Within evGW0 from r²SCAN, AgZn$_{2}$BO$_{4}$ (I$\bar{4}$2m) is found to have a lowest direct quasiparticle bandgap at the evGW₀ level of 3.80 eV.

Within RPA on RPBE's orbitals, for r²SCAN's lowest face, AlSiCN (Pmn21) is found to have a surface energy γ (RPA) of 2.40 J m⁻².

Within r2SCAN meta-GGA, In3Al8BP12 (P1) is found to have a volume of 20.8 Å3/atom.

Within r2SCAN meta-GGA, CsCl-type MgRh (100) is found to have a surface energy of 1.91 J m⁻².

Ga3BN4 (Cm) was studied in r²SCAN+rVV10, where its volume equals 9.9 Å3/atom.

Within RPBE, the (111) surface of Pd2Se (Pnma) is found to have an E$_{ads}$(O) from RPBE of 2.087 eV, an OOH adsorption energy (RPBE) of 4.17 eV and a ΔE(*O) − ΔE(*OOH) (GGA-RPBE) of -2.08 eV.

In the lab, ScPt3 (Pm-3m) shows a formation enthalpy of -380 kJ/mol. Cu3Au-type ScPt$_{3}$ was studied in r²SCAN+rVV10, where its formation energy from the elements equals -1.12 eV atom⁻¹.

LiMgGaF6 (P42nm) (gap: HSE06, wavelength: 589, thickness: 500) was studied in r²SCAN+rVV10 with independent particles and HSE06's gap, at 589 nm, where its refractive index n at 589 nm (below the direct band gap) equals 1.42 and its double refraction at 589 nm (if that is longer than the direct-gap wavelength) equals 0.019.

LiCo$_{5}$Al$_{6}$ (P$\bar{3}$m1) was studied in r2SCAN meta-GGA, where its crystal density equals 5.57 g/cm^3, its signed distance to the hull of all other phases (positive above) equals 28 meV atom⁻¹, its crystal binding energy relative to isolated atoms equals 4.35 eV atom⁻¹ and its density of states at the Fermi energy equals 0.27 per eV per atom.

Within r²SCAN+rVV10, Sn5Te6 (C2/m) is found to have a volume of 32.1 Å3/atom.

Y$_{3}$BiS$_{6}$ (001) (P2$_{1}$/m) was studied in r2SCAN meta-GGA, where its surface energy equals 0.40 J m⁻².

Within HSE06 hybrid DFT, La$_{2}$MgTiO$_{6}$ (P2$_{1}$/c) is found to have a theoretical band gap E$_{g}$ of 5.01 eV.